Simulation summary

orthorhombic KCNS
functional: r2SCAN+rVV10
theoretical bandgap: 4.44 eV

TiSiO4 (Cmmm), (010) surface, 15.9 Å film
functional: SCAN
theoretical bandgap: 1.25 eV

AlGaZnO4 (Cm)
functional: HSE06@PBE
theoretical bandgap: 3.85 eV

In2AlGaO6 (Pm, monoclinic)
functional: HSE06+D3(BJ)-ATM
theoretical bandgap: 3.22 eV

Hf2Ge, film, in (101) orientation,, approximately 8 Å thick, with Li on the outermost Hf sites
functional: GGA-PBE
theoretical bandgap: 0.00 eV

SbVS4 (P2/m, monoclinic), atomically thin sheet, 2L
functional: PBE+D3(BJ)
remark: doubtful
theoretical bandgap: 0.00 eV

wurtzite aluminum arsenide(11-20) surface (P63mc, hexagonal), 4.0-Å-thick slab
functional: RPBE+D3
theoretical bandgap: 2.06 eV
measured: bulk AlAs (F-43m): band gap = 2.15 eV (300 K)

FeCo3(001) surface (P2/m, monoclinic), 8.1-Å-thick slab
functional: GGA-PBEsol
theoretical bandgap: 0.00 eV

MgCd2ZnS4 (P3m1, trigonal)
functional: GGA-PBEsol
theoretical bandgap: 1.58 eV

antimony triselenide (Pnma, orthorhombic), atomically thin sheet, 1 layer thick
functional: HSE06@PBE
theoretical bandgap: 1.34 eV
measured: bulk Sb2Se3 (orthorhombic, Pnma): band gap = 1.2 eV (0 K, approximate)

boron trioxide (R-3c, rhombohedral), atomically thin sheet, 1 layer thick
functional: HSE06@PBE
theoretical bandgap: 7.59 eV
measured: bulk B2O3 (α, hexagonal, P3121): band gap = 9.0 eV

MgGeN2 (P3m1), (11-20) surface, 9.6 Å film
functional: HSE06@PBE
theoretical bandgap: 1.99 eV
measured: MgGeN2 (Pna21): band gap = 4.28 eV (film, optical transmittance)